DFT results

Formula & Symmetry & Case & Method & Remark & EA [eV] & experiment \\
\hline
CsI & Fm-3m & (001) surface, 3.8 Å film & DFT-HSE06 & - & 1.29 & CsI (Pm-3m): electron affinity = 0.1 eV \\
caesium hexafluoroarsenate & R$\bar{3}$, #148 & (11$\bar{2}$0) surface, 11.1 Å thick layer & MS2 & - & 3.26 & - \\
Pd3P2S8 & P-3m1 & sheet, 1 layer & DFT-r2SCAN & - & 4.64 & - \\
WSSe & P$\bar{3}$m1, #164 & isolated sheet, N = 2 layers & optB88-vdW & - & 4.35 & - \\
CdSbS$_2$Cl & Pnma, #62 & (001) surface, 12.8 Å thick layer & DFT-PBE & - & 4.54 & - \\
Mg2ZnO3 & Immm & (001) surface, 18.1 Å film & DFT-PBE & - & 2.90 & - \\
CdPb3O4 & P4mm & sheet, 2 layers & DFT (LDA) & - & 2.99 & - \\
zirconium orthogermanate & - & (001) thin film, about 11 Å thick, with selenium in place of the outermost oxygen & HSE06@PBE & - & 4.01 & - \\
W$_2$NbReS$_8$ & - & isolated sheet & DFT-PBE & - & 4.02 & - \\
stranskiite (CuZn$_2$As$_2$O$_8$) & - & (001) surface, 6.3 Å thick layer & PBE+D3(BJ) & - & 5.67 & - \\
HfPtS4 & P2/m & sheet, 2 layers & HSE06@PBE & - & 4.91 & - \\
9R-zinc(II) sulfide & R3m, #160 & (11$\bar{2}$0) surface, 3.8 Å thick layer & DFT-PBEsol & - & 3.15 & ZnS (cubic, F-43m): electron affinity = 3.9 eV (298 K) \\
1T-tin(IV) selenide & - & isolated sheet, N = 2 layers & vdW-DF-cx & - & 5.43 & SnSe2 (P-3m1): electron affinity = 5.18 eV (n-type) \\
CaTlScN$_2$ & R3m, #160 & (11$\bar{2}$0) surface, 6.8 Å thick layer & DFT-PBEsol & - & 2.38 & - \\
diamond (carbon) & - & (110) surface, 13.8 Å thick hydrogen-passivated film & DFT-r2SCAN & - & 0.59 & - \\
CaSnF$_2$I$_2$ & P4mm, #99 & isolated sheet, layer count 1 & DFT (LDA) & doubtful & 3.83 & - \\
diamond-cubic germanium & - & (001) surface, 5.8 Å thick hydrogen-passivated film & DFT-r2SCAN & - & 2.97 & - \\
Al2O3 & R3m & (11-20) surface, 9.1 Å film & DFT-PBE & - & 3.15 & Al2O3 (amorphous): electron affinity = 3 eV \\
orthorhombic germanium monoselenide & - & isolated sheet, N = 3 layers & DFT (LDA) & - & 3.88 & GeSe (Pnma): electron affinity = 4.27 eV (ionisation energy less the band gap) \\
germanium(II) sulfide & R3m, #160 & (11$\bar{2}$0) surface, 15.0 Å thick layer & RPBE & - & 3.87 & GeS (Pnma): electron affinity = 4.11 eV (photoemission ionisation energy minus band gap) \\
β-germanium(IV) nitride & P6$_3$/m, #176 & (0001) surface, 4.6 Å thick layer & DFT-PBE & - & 5.61 & - \\
B$_2$NAs & C2/m, #12 & (010) surface, 5.3 Å thick layer & PBE+D3(BJ) & - & 4.79 & - \\
ordered Mg$_{0.2}$Cd$_{0.2}$Zn$_{0.6}$Se & Imm2, #44 & (100) surface, 6.1 Å thick layer & HSEsol & - & 3.65 & - \\
LiCuS & P6$_3$/mmc, #194 & (11$\bar{2}$0) surface, 7.8 Å thick layer & revPBE+D3(BJ) & - & 2.95 & - \\
cadmium monoantimonide & Pbca, #61 & (010) surface, 8.3 Å thick layer & DFT-r2SCAN & - & 3.72 & - \\
wurtzite ZnO & P63mc & (10-10) surface, 14.2 Å film & DFT-PBE & - & 4.98 & electron affinity = 4.6 eV ((10-10) face) \\
SnGeS2 & Pmc21 & sheet, 4 layers & DFT-r2SCAN & doubtful & 3.10 & - \\
Cd2ZnSe3 & I-4m2 & (100) surface, 8.5 Å film & DFT-PBE & - & 4.26 & - \\
SnSiO4 & C2221 & (110) surface, 10.2 Å film & DFT-r2SCAN & - & 5.53 & - \\
CdSe & - & (10-10) film, about 11 Å thick, with S for the outermost Se & DFT-HSE06 & - & 4.18 & - \\
pyrite-type platinum diphosphide & Pa$\bar{3}$, #205 & (001) surface, 11.4 Å thick layer & DFT-PBEsol & - & 5.20 & - \\
hexagonal gallium(III) nitride & - & (10$\bar{1}$0) surface, 5.6 Å thick layer & DFT (LDA) & - & 4.30 & electron affinity = 4.06 eV ((10-10) face, scanning tunnelling spectroscopy in vacuum) \\